CsAgPtF6 [P312] | r2SCAN meta-GGA | average volume per atom 21.2 A^3/atom
O4PtTi [#109] | r2SCAN meta-GGA | average volume per atom 10.7 A^3/atom
BaNiZn [#187] | r2SCAN meta-GGA | average volume per atom 24.6 A^3/atom
AgInS2 [#156] | DFT (PBEsol) | average volume per atom 21.0 A^3/atom; vs expt.: AgInS2 (R-3m): volume 19.76 Å³/atom (diffraction)
C3CdLi2Ti6 [#8] | PET-OMat-S (machine-learned potential) | average volume per atom 15.0 A^3/atom
AuI2In [#12] | DFT (PBEsol) | average volume per atom 37.7 A^3/atom
La2S3 [#164] | r2SCAN meta-GGA | average volume per atom 26.9 A^3/atom; vs expt.: La2S3 (Pnma): volume 25.78 Å³/atom (diffraction)
Cd2HfO4 [#12] | r2SCAN meta-GGA | average volume per atom 13.5 A^3/atom
NiP2 [#14] | DFT (PBEsol) | average volume per atom 13.7 A^3/atom; vs expt.: NiP2 (C2/c): volume 14.59 Å³/atom (diffraction)
C4NbTa5 [#83], at 6 GPa | HSE06 hybrid DFT | average volume per atom 11.7 A^3/atom
BaCu2Ga2Sr [#164] | DFT (PBEsol) | average volume per atom 24.3 A^3/atom
LaNiRuSi2 [#119] | r2SCAN meta-GGA | average volume per atom 17.1 A^3/atom
SnTaV2 [#63], -1.5% biaxial strain in the (001) plane | DFT (PBEsol) | average volume per atom 15.6 A^3/atom
GePb3S3Se [#160] | optB88-vdW | average volume per atom 25.8 A^3/atom
CuInY2 [#225] | r2SCAN meta-GGA | average volume per atom 24.1 A^3/atom
Be2Br6CsK [#8] | mBEEF | average volume per atom 33.8 A^3/atom